First-principles data

Within LDA, CaMg3PAsI2 in No. 6 is found to have an atomic volume of 24.5 Å3/atom.
Within r2SCAN+D3(BJ), GeNb2SiSb2 in No. 115 is found to have an atomic volume of 18.4 Å3/atom.
Within LDA, rock-salt CdS in No. 225 ((110) plane strained biaxially by -1%) (remark: without LO-TO splitting) is found to have a highest-frequency Γ mode without LO–TO splitting of 167 cm-1. In the lab, CdS (F-43m) shows a highest zone-centre phonon of 246 cm⁻¹ (film, 4.1 nm, 100 K, in situ resonant Raman).
Within r2SCAN, Na2MgZnSTe2 in No. 8 is found to have an E_f of -1.05 eV per atom.
Within WC, V3Cr in Fm-3m is found to have a calculated bandgap energy of 0.00 eV.
Within PBEsol, Mg6In2C in No. 123 (remark: doubtful: the average over energy may be far from the value at the Fermi level itself, and can even change the other way) is found to have a density of states within about 0.2 eV of the Fermi energy of 0.364 states/eV per atom.
Within r2SCAN+SOC, Na3CuAgAuC6 in No. 8 is found to have a hole effective mass (harmonic mean over directions) of 1.142 m_e and an E_mix (ref. Na3Ag2AuC6 and Na3Cu2AuC6, both C2/m) of 0.710 meV per atom.
Zn4Te3Se in No. 38 was studied in PET-OMAD-S (machine-learned potential), where its E_f equals -0.40 eV per atom.
Within r2SCAN, TlCu3SeS in C2/m (remark: doubtful) is found to have a CBM effective mass of 0.36 m_e.
Within WC, AgCoP in No. 216 is found to have a density of states within about 0.2 eV of the Fermi energy of 0.826 states/eV per atom, a ⟨v_F⟩ of 4.043 10⁵ m/s, a DOS spin polarization near E_F of -18.97 % and a largest on-site spin moment of 0.942 Bohr magnetons.
Within r2SCAN+D3(BJ), SiGeS4 in No. 88 is found to have an atomic volume of 21.5 Å3/atom.
Within HSE06, SrCdZn2In in No. 44 is found to have an atomic volume of 24.3 Å3/atom.
Within HSE06, Rb2CsTeH in No. 123 is found to have a ρ of 3.785 g/cm^3, an average nearest-neighbor distance ⟨d_NN⟩ of 3.100 Å, an a-axis lattice constant of 5.699 Å, a lattice parameter c of 5.843 Å and a Cs-site bond length averaged over the 2 nearest neighbours of 2.921 Å.
Na2LiAg2AuC6 in C2 was studied in vdW-DF2, where its E_f equals -0.01 eV per atom.
HfSi2 in P6222 was studied in MACE-MPA-0 (machine-learned potential), where its E_f equals -0.45 eV per atom.
Within HSE06, CdSn4SeTe4 in No. 107 is found to have a calculated bandgap energy of 0.00 eV.
GaAl3N4 in No. 8 ((001) plane strained biaxially by -0.5%) was studied in PBEsol, where its atomic volume equals 10.6 Å3/atom.
Within r2SCAN+rVV10, SrCr2F6 in No. 162 is found to have a largest on-site spin moment of 3.442 Bohr magnetons.
Rb2PdTeSe in No. 44 was studied in LDA (remark: without LO-TO splitting), where its highest-frequency Γ mode without LO–TO splitting equals 223 cm-1.
Within HSE06, CsKLi2S2 in No. 99 (remark: doubtful: it includes the strain energy of another functional's geometry) is found to have an E_f of -1.28 eV per atom.
Mn2CoZn in No. 99 ((100) plane strained biaxially by +0.75%) was studied in PET-OMat-S (machine-learned potential) (remark: without LO-TO splitting), where its highest-frequency Γ mode without LO–TO splitting equals 239 cm-1.
Within r2SCAN, B6NP5 in No. 25 is found to have a hole effective mass (harmonic mean over directions) of 0.277 m_e.
ZnCdP4 in Pc (+3% shear strain between [010] and [001]) was studied in r2SCAN (remark: without LO-TO splitting), where its highest-frequency Γ mode without LO–TO splitting equals 469 cm-1.
Cs3CuF6 in No. 2 was studied in SevenNet-l3i5 (machine-learned potential) (remark: doubtful), where its E_f equals -2.31 eV per atom.
PbCdSeTe in No. 160 was studied in PET-OMAD-S (machine-learned potential), where its B_0 equals 50 GPa.
Within r2SCAN, Cs3KBeBi2 in No. 160 is found to have an E_f of -0.42 eV per atom.
tetragonal SiS2 was studied in HSE06, where its calculated bandgap energy equals 4.22 eV.
SrInClBr2 in No. 11 was studied in r2SCAN-L, where its hole effective mass (harmonic mean over directions) equals 5.136 m_e.
HgZn5S6 in No. 156 was studied in r2SCAN, where its CBM effective mass equals 0.20 m_e.
Within HSE12s, SrMgCu2Ag2 in No. 164 is found to have a calculated bandgap energy of 0.00 eV.
SrMg2Sn2 in No. 139 was studied in r2SCAN, where its (ρλ)_c equals 40.22 10⁻¹⁶ Ω m².
Within PBEsol, HfNb2O7 in No. 205 is found to have a hole effective mass (harmonic mean over directions) of 6.184 m_e, a G_H of 27.73 GPa, a modulus of elasticity (Hill average) of 71.28 GPa, an elastic stiffness c11 of 102.4 GPa and an elastic stiffness c12 of 31.73 GPa.